Simulation summary

Formula; Space group; Case; Method; Magnetization M [μ_B/atom]; lab value
tetrataenite (FeNi); -; +0.75% uniaxial strain along [110]; GGA-PBEsol; 1.6; unstrained Fe0.5Ni0.5 (alloy, Fm-3m): saturation moment per atom = 1.69 μB (experimental value quoted from Swartzendruber et al.)
TiTaHf2O8; C222, #21; -; HSE; 0.1; -
CaFe4Sb12; Im-3; -; WC; 0.1; -
ferberite (WFeO4); P2/c, #13; +1.5% biaxial strain in the (001) plane; r²SCAN; 0.7; -